Calculated properties

| Crystal | Symmetry | System | expt. | Functional | Remark | Result |
|---|---|---|---|---|---|---|
| RhAgIr6 | P4/mmm | - | - | GGA-PBEsol | - | elastic stiffness constant C33 491.4 GPa; elastic stiffness constant C44 181.8 GPa; Poisson's ratio from the Hill-averaged bulk and shear moduli 0.288; polycrystalline longitudinal sound velocity 5.243 km/s; polycrystalline transverse sound velocity 2.862 km/s; Debye temperature (elastic) 392.0 K |
| Ru₃Co₄Sn₂ | P3̄m1, no. 164 | - | - | PET-OMat-S (machine-learned potential) | not the ground state; without LO-TO splitting | highest optical phonon frequency at Γ 252 cm-1 |
| hexagonal strontium nickelate | - | - | - | HSE | - | ΔEf -1.7 eV per atom |
| Fe3CoMnNi | P4mm | -1.6% biaxial strain in the (001) plane | - | GGA-PBEsol | - | net spin moment 1.8 μB/atom |
| MgHf3N | Pm-3m | - | - | LDA | - | Poisson's ratio from the Hill-averaged bulk and shear moduli 0.286; polycrystalline longitudinal sound velocity 4.854 km/s; polycrystalline transverse sound velocity 2.659 km/s; Debye temperature (elastic) 344.5 K |
| La4Ti3O12 | R-3 | -1% biaxial strain in the (11-20) plane | unstrained La4Ti3O12 (R-3): band gap 3.95 eV (powder, diffuse reflectance onset) | HSE | - | calculated band gap 4.5 eV |
| La4RuAu3 | Pmm2 | - | - | GGA-PBEsol | - | lattice constant a 3.997 Å; lattice parameter b 4.712 Å; unit-cell parameter c 10.85 Å; D_calc 10.13 g/cm³; ⟨dNN⟩ 2.897 Å |
| CuGaO2 | Pna21 | -0.8% biaxial strain in the (010) plane | unstrained CuGaO2 (Pna21): band gap 1.47 eV (powder, diffuse reflectance absorption edge) | HSE | - | calculated Eg^dir 1.034 eV; E_strained − E_unstrained 0.465 meV atom⁻¹; direction-averaged in-plane stress σip (positive for tension) -0.710 GPa |
| K2CdGe | Cmcm | at 3 GPa | - | MACE-MPA-0 (machine-learned potential) | - | mean atomic volume 30 Å³ per atom |
| Au₅Zn₄Sn | P4/mmm, no. 123 | - | - | HSE | doubtful: it includes the strain energy of another functional's geometry | ΔEf -0.2 eV per atom |
| TlInSn₂Bi₂ | Pm, no. 6 | - | - | HSE | doubtful | density of states within about 0.4 eV of the Fermi energy 0.422 states/eV per atom |
| LiBiO2 | P21/m | - | - | rev-vdW-DF2 | - | mean distance between the lithium site and the 2 closest atoms 1.894 Å |